According to DFT (PBE), intermetallic Mn₂FePt (P4/mmm) (on the lattice of Mn2FeNi) has an average DOS within approximately ±0.2 eV of the Fermi level of 1.079 states/eV per atom, a spin polarization near EF of 11.63 % and a max. atomic spin moment ms of 3.481 μ_B.
At the DFT (r2SCAN) level, Sr2RuNbO6 (I4/m) (+1.6% biaxial strain in the (001) plane) shows a V/N of 12.8 A^3/atom.
At the DFT (r2SCAN) level, the hafnium niobium chromium carbide Hf₂NbCr₂C₅ (R3m) (spins ferromagnetic) shows a total magnetic moment per atom of 0.37 μ_B/atom.
At the DFT-LDA level, a 2D slab of HfSnS₃Se shows an average DOS within approximately ±0.2 eV of the Fermi level of 0.126 states/eV per atom.
At the PBE+D3(BJ) level, 2H-TaS2 (P63/mmc) shows an average DOS within approximately ±0.2 eV of the Fermi level of 0.739 states/eV per atom, a polarization-averaged intraband plasma energy of 3.172 eV, an in-plane Drude plasma frequency of 3.742 eV, a Drude plasma energy ħω_p along the c axis of 1.478 eV, an orientation-averaged ρλ product of 15.47 10⁻¹⁶ Ω m² and an in-plane ρ0 × λ (⊥ c) of 11.08 10⁻¹⁶ Ω m². When it is measured, the plasma energy is 2.98 eV (roughly, in the basal plane, from the integrated optical conductivity, on a single crystal) and the plasma energy is 2.98 eV (single crystal, in the basal plane, in-plane reflectivity).
According to mBJ, Na2TaNbO6 (R-3) (remark: doubtful) has a directionally averaged hole effective mass (harmonic mean) of 7.090 m_e.
At the PET-OMat-S (machine-learned potential) level, osbornite (titanium(III) nitride) (+2% uniaxial strain along [001]) shows a V/N of 9.7 A^3/atom. In the lab, unstrained TiN (Fm-3m) shows a volume of 9.51 Å³/atom (diffraction).
According to DFT (PBEsol), the indium gallium aluminum oxide InGaAl₂O₆ (R3) (at 5 GPa) has a lattice parameter along the a axis of 4.974 Å, a lattice parameter c of 13.43 Å, a mass density of 5.788 g/cm³, a mean NN distance of 1.899 Å, a smallest first-neighbour distance of oxygen of 1.855 Å and a d_max from O to its first coordination shell of 2.107 Å.
At the MACE-MPA-0 (machine-learned potential) level, the magnesium lanthanum zirconium oxide MgLa₂ZrO₆ (P2₁/c) (+1.5% uniaxial strain along [100]) shows a strain energy of 1.786 meV per atom and a stress along the uniaxial loading direction (positive for tension) of 2.822 GPa.
At the PET-OMat-S (machine-learned potential) level, the scandium titanium nitride ScTiN₂ (P-3m1) shows a Hill-averaged shear modulus GH of 163.8 GPa, an E_Hill of 396.2 GPa, a max. Γ phonon freq. (computed cell) of 631.5 1/cm, an energy relative to the P3m1 ordering of 11.34 meV per atom, a Hill-averaged Poisson ratio of 0.210 and a longitudinal sound velocity vl (polycrystalline) of 9.653 km s⁻¹.
At the DFT (r2SCAN) level, Cd₂ZnSeTe₂ (Imm2) (+1% biaxial strain in the (100) plane) shows an electron effective mass m* of 0.09 m_e.
At the GFN1-xTB (tight binding) level, ordered AlP₀.₃₇₅As₀.₆₂₅ (P2) shows a V/N of 21.5 A^3/atom.
At the DFT (PBEsol) level, the manganese gold antimonide MnAuSb (P4/nmm) (remark: not the ground state) shows a total magnetic moment per atom of 1.02 μ_B/atom.
According to DFT (PBE), LaSH (P4/nmm) has a compression modulus of 73 GPa.
At the DFT (r2SCAN) level, the zirconium tungsten molybdenum nitride ZrWMo₂N₄ (P2/m) (+2% biaxial strain in the (010) plane) shows a V/N of 10.8 A^3/atom.
According to DFT (PBE), ordered Hf₀.₇₅Zr₀.₂₅O₂ (C2/c) has a mass density of 9.195 g/cm³, a mean NN distance of 2.075 Å, a lattice parameter along the a axis of 7.214 Å, a unit-cell edge length b of 20.95 Å, a lattice parameter c of 5.101 Å and a conventional-cell β of 135.0 degrees.
At the DFT (PBEsol) level, the niobium molybdenum oxide Nb₃MoO₈ (C222) shows a mass density of 6.086 g/cm³, a mean NN distance of 1.984 Å, a lattice parameter along the a axis of 5.649 Å, a unit-cell edge length b of 8.574 Å, a lattice parameter c of 5.663 Å and an average of the 6 shortest interatomic distances from the Mo site of 2.067 Å.
According to DFT (r2SCAN), the chromium rhenium molybdenum oxide CrRe₂MoO₁₂ (P4mm) (remark: doubtful: it includes the strain energy of another functional's geometry) has an E_form of -1.71 eV/atom.
According to DFT (PBE), Mn2NCl (P3m1) (+1.2% biaxial strain in the (0001) plane) has an average DOS within approximately ±0.2 eV of the Fermi level of 0.611 states/eV per atom, a mean Fermi velocity ⟨vF⟩ of 1.849 10⁵ m/s, a spin polarization near EF of 25.82 %, a max. atomic spin moment ms of 3.267 μ_B, a strain energy of 3.877 meV per atom and a mean in-plane stress (negative in compression) of 3.893 GPa.
At the DFT (PBEsol) level, face-centered cubic nickel (spins alternating (111) planes) shows a max. atomic spin moment ms of 0.243 μ_B and a ΔE relative to the ferromagnetic (FM) start of 59.23 meV per Ni atom. When Ni (Fm-3m) is measured, the ordered moment is 0.6 μB (for Ni, reduced to saturation at 0 K).
According to AM05, cubic lead zirconium oxide (Pm-3m) has an E_form of -2.48 eV/atom.
According to DFT (r2SCAN), the zinc cadmium tungsten nitride ZnCd₂WN₄ (Pc) (-0.75% biaxial strain in the (001) plane) has a theoretical Eg (direct) of 2.014 eV.
According to DFT-LDA, CaF2-type nickel disilicide has a V/N of 12.7 A^3/atom. Experiment gives it a volume of 13.17 Å³/atom (diffraction).
At the DFT (PBEsol) level, anhydrous lithium hydroxide (R3m) (-1.5% uniaxial strain along [0001]) shows a lattice parameter along the a axis of 3.411 Å, a lattice parameter c of 6.632 Å, a mass density of 1.785 g/cm³, a mean NN distance of 1.296 Å and an average transverse strain of 0.205 %. In the lab, unstrained LiOH (tetragonal, P4/nmm) shows a density of 1.45 g/cm³.